N12 run on Sn4SeS3 (Pm, no. 6), -3.6% biaxial strain in the (010) plane finished: V/N = 23.5 Å³/atom
rVV10 run on C3H5NS2 (P-1, no. 2), at 6 GPa finished: V/N = 9.0 Å³/atom [experiment: C3H5NS2 (P-1) at ambient pressure: volume 11.34 Å³/atom (120 K, diffraction)]
DFT-r2SCAN run on La3In2Ga (P-3m1, no. 164), -0.8% biaxial strain in the (11-20) plane finished: V/N = 29.3 Å³/atom
MACE-MPA-0 (machine-learned potential) run on Cu2GaTiS4 (I-4, no. 82) finished: V/N = 19.3 Å³/atom
PET-MAD-S 1.6 (machine-learned potential) run on CaGaSn (P63/mmc, no. 194), at 3 GPa finished: V/N = 24.0 Å³/atom
DFT-HSE06 run on Zn2GeO4 (R-3), -2% uniaxial strain along [0001] finished: V/N = 13.3 Å³/atom [experiment: unstrained Zn2GeO4 (R-3): volume 13.41 Å³/atom (diffraction)]
PET-OMat-S (machine-learned potential) run on ZnMg5Se4Te2 (P3m1) finished: V/N = 28.7 Å³/atom
PET-MAD-S 1.6+D3(BJ) (machine-learned potential) run on Hg4Se3S (P-1, no. 2) finished: V/N = 26.7 Å³/atom